Computed values

Task: estimate the GGA-PBEsol result for CdHg4S3SeTe (C222, #21).
Answer: energy of mixing ΔE_mix (reference states: CdHg4Se4Te and CdHg4S4Te, both in space group I-4m2) 6.564 meV per atom

Task: estimate the r²SCAN result for Ni substituting for Ir (site 5 of 5) in Ir5Co9 (P3m1) (20% Ni).
Answer: electronic DOS in a window of about ±0.4 eV centered on the Fermi energy 0.874 states/eV per atom, DOS spin polarization near E_F -38.28 %, total spin moment m_s of the cell 19.99 μB and largest local magnetic moment (spin contribution) 2.035 μB

Q: What does HSE give for intermetallic BaMg2Au(001) (Cmcm, #63) (4.2 Å slab)?
A: The electronic DOS in a window of about ±0.2 eV centered on the Fermi energy is 0.774 states/eV per atom.

Task: estimate the r²SCAN result for LaAlO3 (lanthanum aluminum oxide) (C2/c, #15).
Answer: V/N 14.4 A^3/atom
Experimentally, LaAlO3 (Pm-3m) has a volume of 11.08 Å³/atom (diffraction).